Within PET-MAD-S 1.6+D3(BJ) (machine-learned potential), TiSiO4 (C2/m) (+1.5% uniaxial strain along [010]) is found to have a ΔE vs. the undeformed cell of 2.305 meV/atom and an axial stress under uniaxial loading (tensile positive) of 4.870 GPa.

Within PBEsol, BaSrReSnO6 (P3m1) (on the lattice of BaSrMnSnO6) is found to have a largest atomic spin magnetic moment of 1.379 Bohr magnetons.

Co3NiSi4 (R3) (+2.4% uniaxial strain along [0001], other dimensions held) was studied in PBE, where its density of electronic states g(E) within roughly 0.2 eV on either side of the Fermi level equals 0.402 states/eV per atom.

SnCSi2O8 (C2) was studied in PBE, where its theoretical minimum direct energy gap equals 2.959 eV.

An ultrathin sheet of SnSSe was studied in PBEsol (remark: without LO-TO splitting), where its highest phonon wavenumber at q = 0 (without LO–TO splitting) equals 340 cm^-1.

Within PBE, face-centered cubic Co is found to have a density of electronic states g(E) within roughly 0.2 eV on either side of the Fermi level of 1.192 states/eV per atom, a near-EF spin polarization of -74.48 %, a largest atomic spin magnetic moment of 1.642 Bohr magnetons and a total energy relative to the hexagonal close-packed (A3) phase of 15.09 meV/atom. In the lab, Co (cubic close-packed (fcc), nanocrystalline, Fm-3m) shows an ordered moment of 1.8 μB (film, 21.6 nm, for Co, 300 K, SQUID magnetometry).

CaMg4Nd (R3m) was studied in PBEsol, where its net magnetization equals 0.0 μB per atom.

α-Ga2O3 (R-3c) (+0.75% uniaxial strain along [1-100]) was studied in LDA (remark: doubtful), where its hole effective mass mh* harmonically averaged over directions equals 1.374 mₑ.

Within PBEsol, Mg2Cu2SiGeO8 (Imm2) is found to have a mass density of 4.897 g/cc, an average nearest-neighbour interatomic distance of 1.808 Å, an a of 5.737 Å, a cell length b of 5.933 Å, a unit cell dimension c of 8.057 Å and a Cu-site bond length averaged over the 6 nearest neighbours of 2.082 Å.

LaYHf2O7 (Imma) (+0.5% biaxial strain in the (100) plane) was studied in PBEsol, where its me* equals 0.66 mₑ.

Within rev-vdW-DF2, AlBN2 (P3m1) is found to have a hole effective mass mh* harmonically averaged over directions of 0.940 mₑ.

Sn3Si5C4 (P3m1) was studied in LAK, where its density of electronic states g(E) within roughly 0.4 eV on either side of the Fermi level equals 0.168 states/eV per atom.

Within HSE06@PBE, Ge3Cl8 (P2_1/c) (+1.6% uniaxial strain along [010], other dimensions held) is found to have a theoretical minimum direct energy gap of 2.439 eV.

YLuAl2O6 (P-3m1) was studied in PBEsol, where its theoretical minimum direct energy gap equals 3.732 eV.

In4SbP3 (P-43m) was studied in r²SCAN, where its formation energy from the elements equals -0.3 eV/atom.

HfPtSSe3 (P3m1) was studied in r²SCAN (remark: doubtful: it includes the strain energy of another functional's geometry), where its formation energy from the elements equals -1.1 eV/atom.

MgCdSe2 (R-3m) (on the lattice of MgZnSe2) was studied in PBEsol, where its B0 equals 105 GPa.

Within PBE, KRbAl2Ge2O8 (P3) (+2% biaxial strain in the (0001) plane) is found to have an average volume per atom of 17 Å3/atom.

CrNi3 (R-3m) was studied in PBE, where its net magnetization equals 0.3 μB per atom.

Ga2AlPAs2 (P3m1) (+1.5% biaxial strain in the (11-20) plane, other dimensions held) was studied in LDA, where its me* equals 0.06 mₑ.

GaAl5P3As3 (P3m1) (at 2 GPa) was studied in CHGNet 0.3.0 (machine-learned potential), where its average volume per atom equals 21 Å3/atom.

SnO2 (P3121) was studied in PBEsol, where its a equals 5.233 Å, its unit cell dimension c equals 6.259 Å, its mass density equals 5.058 g/cc and its average nearest-neighbour interatomic distance equals 1.957 Å. Experimentally, SnO2 (cassiterite, P42/mnm) has a density of 6.9 g/cm³ (average for mineral).

CuAlCr4S8 (F-43m) (-2% biaxial strain in the (111) plane) was studied in PBEsol, where its a equals 9.744 Å, its mass density equals 3.989 g/cc, its average nearest-neighbour interatomic distance equals 2.270 Å, its shortest center-to-vertex distance in the Al coordination polyhedron equals 2.251 Å, its maximum first-shell Al–neighbour separation r_max equals 2.271 Å and its strain component in the direction normal to (111) equals 1.706 %. As measured, unstrained CuAlCr4S8 (F-43m) has a = 9.941 Å (300 K, synchrotron powder XRD).

LiAc4HgGe2 (R-3m) was studied in PBEsol, where its density of electronic states g(E) within roughly 0.2 eV on either side of the Fermi level equals 0.913 states/eV per atom.